{"formula": "LiAlPI", "sg": "P63mc, #186", "xc": "DFT-PBEsol", "remark": "doubtful", "density of states within about 0.2 eV of the Fermi energy [states/eV per atom]": 0.155}
{"formula": "Ag2Cu3NiSn2", "sg": "Amm2, #38", "case": "+2% biaxial strain in the (001) plane", "xc": "DFT-PBEsol", "remark": "doubtful", "E_strained − E_unstrained [meV/atom]": 5.151}
{"formula": "Zn4Te2SSe", "sg": "C2, #5", "case": "Amm2 order", "xc": "DFT-PBEsol", "mean atomic volume [Å³/atom]": 24}
{"formula": "Li2IrOsO6", "sg": "R-3", "xc": "DFT-PBE", "mean atomic volume [Å³/atom]": 10}
{"formula": "Sn5Si3", "sg": "P3m1, #156", "xc": "DFT (r2SCAN)", "calculated band gap [eV]": 0.0}
{"formula": "Se", "sg": "Pmma, #51", "xc": "r2SCAN+D3(BJ)", "maximum first-shell Se–neighbour separation r_max [angstrom]": 2.700}
{"formula": "Fe5Co4Pt2Ni3", "sg": "P4mm, #99", "case": "+3% uniaxial strain along [001], other dimensions held", "xc": "SevenNet-l3i5 (machine-learned potential)", "remark": "doubtful: it relaxed to a cell whose proportions differ from the given one's by over 8%", "E_strained − E_unstrained [meV/atom]": 5.723, "stress along the uniaxial loading direction (positive for tension) [GPa]": 4.638}
{"formula": "In3GaTe2Se2", "sg": "P3m1, #156", "case": "-0.8% biaxial strain in the (0001) plane", "xc": "revPBE+D3(BJ)", "remark": "doubtful: the gap is so narrow that the bands may be crossed or inverted", "calculated band gap [eV]": 0.1}
{"formula": "Ti3Rh3Co2", "sg": "Pbam, #55", "xc": "DFT-PBE", "magnetization M [μB/atom]": 0.0}
{"formula": "CsGeI3", "sg": "R3m, #160", "experiment": "band gap = 1.6 eV", "xc": "DFT (LDA)", "remark": "doubtful: the gap is so narrow that the bands may be crossed or inverted", "calculated smallest direct gap [eV]": 0.144}
{"formula": "HfMo4N5", "sg": "C2/m, #12", "xc": "DFT (LDA)", "density of states within about 0.2 eV of the Fermi energy [states/eV per atom]": 0.373}
{"formula": "Ta2O5", "sg": "Pbam, #55", "xc": "SevenNet-0 (machine-learned potential)", "relative energy vs. the C2/c polymorph [meV/atom]": 52.94}